Calculated properties

Task: estimate the HSE result for Cl6 Hf2 Li1 in P-31m.
Answer: heat of formation -1.6 eV atom⁻¹

Q: What does r²SCAN give for Hf5W4 in P-3m1 (remark: doubtful: it includes the strain energy of another functional's geometry)?
A: The heat of formation is 0.1 eV atom⁻¹.

Q: What does rMS-RPBEl give for Al5 Ni4 Ta1 in P4/mmm?
A: The heat of formation is -0.6 eV atom⁻¹.

Q: What does PET-OMat-S (machine-learned potential) give for Ag1 Co3 Ni2 Sb6 in R-3?
A: The heat of formation is -0.1 eV atom⁻¹.

Task: estimate the r2SCAN-L result for Cu2 Ga2 La1 in P4/nmm (remark: doubtful: it includes the strain energy of another functional's geometry).
Answer: heat of formation -0.5 eV atom⁻¹

Q: What does PET-OMAD-S (machine-learned potential) give for C3 P2 Ti5 in R-3m?
A: The heat of formation is -1.1 eV atom⁻¹.

Task: estimate the HSE result for Ag1 Bi1 C2 Zr4 in P-6m2 (remark: doubtful: it includes the strain energy of another functional's geometry).
Answer: heat of formation -0.7 eV atom⁻¹

Task: estimate the PET-OMat-S (machine-learned potential) result for Fe6 Ir1 Pt1 Ti8 in I4/mmm.
Answer: heat of formation -0.5 eV atom⁻¹

Q: What does r²SCAN give for Mo6 Ta1 in R-3m?
A: The heat of formation is -0.1 eV atom⁻¹.

Task: estimate the SevenNet-0 (machine-learned potential) result for C2 F6 Se1 in P21/m (remark: doubtful: it includes the strain energy of another functional's geometry).
Answer: heat of formation -1.2 eV atom⁻¹

Q: What does BLYP give for In2 Ir1 in Fm-3m?
A: The heat of formation is -0.2 eV atom⁻¹.

Q: What does GGA-PBEsol give for Mn2 Se1 Te1 in P3m1 (remark: not the ground state; doubtful: two programs disagree under PBEsol)?
A: The heat of formation is 0.0 eV atom⁻¹.

Q: What does MS-PBEl give for Nb5Zn in P4/mmm?
A: The heat of formation is 0.1 eV atom⁻¹.

Q: What does GGA-PBEsol give for Cd1 Co1 Cr1 Cu1 in P4/nmm?
A: The heat of formation is 0.4 eV atom⁻¹.

Task: estimate the vdW-DF3-opt1 result for Sc4Rh3Cu in P4/mmm.
Answer: heat of formation -0.9 eV atom⁻¹

Q: What does GGA-PBEsol give for Al4 Se3 Te3 in Cm?
A: The heat of formation is -0.6 eV atom⁻¹.

Q: What does DFT-LDA give for Bi1 Cl1 H2 I3 Sc1 in P3m1 (remark: doubtful: it includes the strain energy of another functional's geometry)?
A: The heat of formation is -0.9 eV atom⁻¹.

Task: estimate the r²SCAN result for In2MoO6 in I-42m.
Answer: heat of formation -1.9 eV atom⁻¹

Task: estimate the r²SCAN result for Hf2 Rh3 Y2 in R-3m.
Answer: heat of formation -0.9 eV atom⁻¹

Task: estimate the PET-OMat-S (machine-learned potential) result for Al1 Co4 Mn3 in Cmcm.
Answer: heat of formation -0.2 eV atom⁻¹

Task: estimate the SCAN result for As3 Ga4 In1 P2 in Imm2.
Answer: heat of formation -0.4 eV atom⁻¹

Task: estimate the r²SCAN result for lithium monouranate (Li2UO4) in Cmmm.
Answer: heat of formation -2.8 eV atom⁻¹
In experiments on Li2UO4 (Pnma), the formation enthalpy is -1970 kJ/mol, or -2.917 eV/atom (298.15 K, solution calorimetry).

Task: estimate the HSE result for Ba1 S4 Ti1 in C2/c.
Answer: heat of formation -1.5 eV atom⁻¹

Q: What does DFT-LDA give for Al4 C1 F6 O1 in R3m (remark: doubtful: it includes the strain energy of another functional's geometry)?
A: The heat of formation is -2.1 eV atom⁻¹.

Task: estimate the PET-MAD-S 1.6+D3(BJ) (machine-learned potential) result for Se4 Te1 Zr1 in C2/m.
Answer: heat of formation -0.8 eV atom⁻¹

Task: estimate the MS2 result for Hf1 O6 Pd2 in P-31m.
Answer: heat of formation -1.6 eV atom⁻¹

Q: What does MS2 give for Cu1 Hf1 P1 Si1 in P4/nmm (remark: doubtful: it includes the strain energy of another functional's geometry)?
A: The heat of formation is -0.6 eV atom⁻¹.

Q: What does WC give for Sb2 Se2 Sn1 Te2 in I-4m2 (remark: doubtful: it includes the strain energy of another functional's geometry)?
A: The heat of formation is -0.1 eV atom⁻¹.

Task: estimate the rMS-RPBEl result for Ag7Cd in Fmmm.
Answer: heat of formation 0.0 eV atom⁻¹

Task: estimate the MS2 result for Cl6 Cs2 K1 V1 in Fm-3m (remark: doubtful: it includes the strain energy of another functional's geometry).
Answer: heat of formation -1.9 eV atom⁻¹

Task: estimate the LAK result for Ge1 Ru4 Si1 in Pmn21 (remark: doubtful: it includes the strain energy of another functional's geometry).
Answer: heat of formation -0.2 eV atom⁻¹

Q: What does r²SCAN give for C8 Co1 Eu6 Fe1 in P-1?
A: The heat of formation is -0.2 eV atom⁻¹.